- orthorhombic Sr₂CdO₃ [Immm]: r²SCAN modulus of rigidity 48 GPa, Young's modulus of elasticity 125 GPa
- erbium hafnate pyrochlore: HSE06 volume per atom 12.8 Å3/atom
- monoclinic HgIn₂Se₃ [C2/m]: HSE06 calculated direct band gap 1.95 eV, calculated band gap with SOC 1.83 eV
- monoclinic NbWO₅ [C2/c], (10-2)-oriented surface: r²SCAN γ_surf 0.74 J m⁻²
- RbKAg2 [Cmcm]: r2SCAN+rVV10 crystallographic density D_x 3.27 g/cm³, ΔE vs. competing phases 104 meV per atom, cohesive energy of the solid 1.92 eV per atom, density of states at the Fermi level 0.30 per eV per atom
- monoclinic Ag₂In₂GeS₆ [Cc], (001)-oriented surface: r²SCAN γ_surf 0.44 J m⁻²
- indium vanadate-III: r2SCAN+rVV10 modulus of rigidity 45 GPa, Young's modulus of elasticity 116 GPa
- hexagonal CaPd₂Cu₃ [P6/mmm], (11-22)-oriented surface: r²SCAN γ_surf 1.51 J m⁻²
- MgCdSn2P4 [I-4]: HSE06 calculated direct band gap 1.72 eV
- monoclinic Ti₃N₂ [C2/m]: r²SCAN volume per atom 11.3 Å3/atom
- hexagonal Al₃BC₃ [P6₃/mmc], (10-10)-oriented surface: r2SCAN+rVV10 (remark: the crystal distorts in a learned potential) χ (semilocal DFT) 2.74 eV, semilocal ionization energy 4.85 eV
- 3R-LaCuO₂: r²SCAN volume per atom 18.1 Å3/atom; vs experimental value: volume 18.10 Å³/atom (diffraction)